Formula	Space group	System	Functional	Remark	Result	observed
FeI2	-	sheet, +0.5% biaxial strain in its plane	PBEsol	not the ground state	workfunction 4.86 eV	-
MgSiO3	R3c	+2.4% biaxial strain in the (0001) plane, other dimensions held	PBE	-	lowest ω_opt(Γ) (< 0 if imaginary) 253.1 1/cm; average high-frequency dielectric constant 3.470; polarization-averaged long-wavelength refractive index 1.863; birefringence (ne − no) 0.000	unstrained MgSiO3 (Pbca): electronic permittivity 2.66 (along c, 60 K, polarised infrared reflectance); unstrained MgSiO3 (enstatite (orthorhombic)): refractive index 1.65 (at 589 nm, single value); unstrained MgSiO3 (enstatite, Pbca): size of the birefringence 0.009 (single crystal, at 589 nm, natural gem mineral)
Ge2SiC	R3m	-	HSEsol	-	calculated VBM–CBM gap 0.00 eV	-
rock-salt ScN	Fm-3m	-1% biaxial strain parallel to (001)	HSE06	-	calculated smallest direct gap 1.940 eV	unstrained ScN (rock-salt, Fm-3m): smallest direct gap 2.1 eV
ZnMgSSe	P3m1	+3% biaxial strain parallel to (0001), zero out-of-plane strain	TASK	-	hole effective mass mh* harmonically averaged over directions 0.688 m_0	-
CuBS2	R3m	-	PBE	-	calculated smallest direct gap 0.225 eV	CuBS2 (I-42d): optical gap 3.61 eV (at an unstated temperature, by diffuse reflectance, on a powder)
indium aluminum oxide InAlO3	R3c	-	MACE-MPA-0 (machine-learned potential)	-	elastic tensor component C44 84.41 GPa	-
yttrium indium nitride YInN2	P-3m1	under 4 GPa	PBEsol	-	calculated VBM–CBM gap 0.73 eV	-
MoCrS2Se2	P3m1	-1.2% biaxial strain in the (0001) plane	GW (G0W0 from PBEsol)	-	calculated VBM–CBM gap 0.87 eV	-
Ag2FBr	Amm2	-	PBEsol	-	ΔEf -0.57 eV per atom	-
hafnium titanium nitride HfTiN2	P-6m2	-	r²SCAN	doubtful	average band velocity magnitude at EF 4.661 10⁵ m/s	-
ZrHfIn4Si2O14	Cm	constrained to the Y4HfZrSi2O14 lattice	LDA	-	mean nearest-neighbour distance 1.846 Å; mean distance between the indium site and the 6 closest atoms 2.229 Å	-
zirconium titanium silicide ZrTi3Si8	Amm2	-	PET-MAD-S 1.6 (machine-learned potential)	-	mean atomic volume 14.8 Å^3/atom	-
Sc2PBr3	P4/mmm	-	PBE	-	elastic tensor component C33 156.7 GPa; elastic tensor component C44 17.16 GPa; VRH Poisson's ratio 0.255; longitudinal acoustic velocity (polycrystalline average) 4.983 km/s; aggregate shear-wave velocity VS 2.859 km/s; Debye temperature from elastic constants 320.4 K	-
intermetallic MoPt	P4/mmm	-	LDA	-	mean atomic volume 14.7 Å^3/atom	-
SnSe	-	sheet, +4.8% biaxial strain in its plane	PBE	-	mean nearest-neighbour distance 2.708 Å; thickness d from the bottommost to the topmost atom 2.738 Å; d_min(Sn–first shell) 2.708 Å; longest center-to-vertex distance in the Sn coordination polyhedron 3.553 Å	-
δ-SnAu	P6_3/mmc	-2% uniaxial strain parallel to [1-100]	PW91	-	density of states N(E) averaged over approximately EF ± 0.2 eV 0.341 states/eV per atom; average band velocity magnitude at EF 11.12 10⁵ m/s	-
tantalum lead selenide TaPbSe2	P-6m2	-	r²SCAN	without LO-TO splitting	ω_max(Γ) 275 1/cm	-
intermetallic InGaBi2	P4/mmm	-	r²SCAN	-	calculated VBM–CBM gap 0.00 eV	-
cadmium oxide CdO	F-43m	-	r²SCAN	-	mean atomic volume 16.5 Å^3/atom	CdO (Fm-3m): volume 12.94 Å³/atom (diffraction)
intermetallic Ag3Cu3Pb2	Pmm2	-	LDA	-	ΔEf 0.16 eV per atom	-
WMoO6	Pmm2	+3% uniaxial strain along [100], other dimensions held	HSE06@PBE	-	calculated VBM–CBM gap 1.77 eV	-
HgMnTe2	R3m	-	PBEsol	not the ground state; doubtful	density of states N(E) averaged over approximately EF ± 0.2 eV 0.089 states/eV per atom; spin polarization near EF -4.77 %	-
aluminum gallium tungsten oxide Al3Ga3WO12	R3	under 6 GPa	LDA	-	calculated smallest direct gap 3.197 eV	-